Formula & Symmetry & Case & Functional & Remark & Result & experimental value \\
\hline
Cu$_2$ZnCl$_4$ & #111 & - & HSE06 hybrid DFT & - & theoretical E$_{gap}$ 3.09 eV & - \\
Ir$_7$Cu & #225 & - & PET-OMat-S (machine-learned potential) & without LO-TO splitting & highest optical phonon frequency at Γ 202 1/cm & - \\
Co$_3$InAl$_2$ & #123 & - & r2SCAN-L & - & volume 12.5 Å3/atom & - \\
V$_2$Cu$_2$C & #166 & in the V$_2$Pd$_2$C lattice & r2SCAN meta-GGA & - & average nearest-neighbour interatomic distance 2.264 angstrom; ⟨d⟩ from the Cu site to its 12 NNs 2.777 angstrom & - \\
In2O3 & C2/m & - & rev-vdW-DF2 & - & theoretical E$_{gap}$ 0.61 eV & In2O3 (cubic bixbyite, Ia-3): band gap 2.9 eV \\
Bi12SnO20 & I23 & -3.6% uniaxial strain along [111] & HSE06 hybrid DFT & - & volume 16.3 Å3/atom & - \\
Ni$_4$CuAgAl$_2$ & #65 & - & r2SCAN meta-GGA & - & volume 12.0 Å3/atom & - \\
PbSi6C2Ge5 & R3m & - & GGA-PBEsol & - & theoretical E$_{gap}$ 0.00 eV & - \\
beta′-MoO$_3$ & - & under biaxial strain of -1% in the (001) plane & GGA-PBEsol & - & lowest zone-centre optic mode frequency (negative when imaginary) 28.72 1/cm; average electronic part of the relative permittivity 6.277; zero-frequency electronic refractive index (directional average) 2.505 & unstrained MoO3 (Pnma): electronic permittivity 5 (300 K, average over directions), refractive index 2.3 \\
Sr$_4$CdS$_5$ & #139 & - & GW (G0W0@PBEsol) & - & theoretical E$_{gap}$ 2.40 eV & - \\
L10 PtMn & - & under biaxial strain of +2.25% in the (110) plane & HSE06 hybrid DFT & - & volume 15.6 Å3/atom & unstrained PtMn (P4/mmm): volume 14.66 Å³/atom (diffraction) \\
ordered Ba$_{0.5}$Ca$_{0.5}$PtO$_3$ & #38 & - & r2SCAN meta-GGA & - & volume 12.6 Å3/atom & - \\
MgZnSeS & Pna21 & - & r2SCAN meta-GGA & - & average electronic part of the relative permittivity 4.817; zero-frequency electronic refractive index (directional average) 2.195 & - \\
SiSbH & #156 & - & PBEsol+D3(BJ) & doubtful: it relaxed to a cell whose proportions differ from the given one's by over 8% & enthalpy of formation 0.20 eV per atom & - \\
CuGa$_3$Bi$_2$Te$_2$ & #115 & - & GGA-PBEsol & - & C44 28.91 GPa; ν (Hill average) 0.300; longitudinal sound velocity v$_l$ (polycrystalline) 3.380 km s⁻¹; transverse elastic wave velocity in the polycrystal 1.807 km s⁻¹; θ$_D$^el 195.1 K & - \\
TlSiP & #160 & in the AlSiP lattice & GGA-PBEsol & doubtful: a control may not isolate what it is meant to, or may not be quite as described & theoretical E$_{gap}$ 0.00 eV & - \\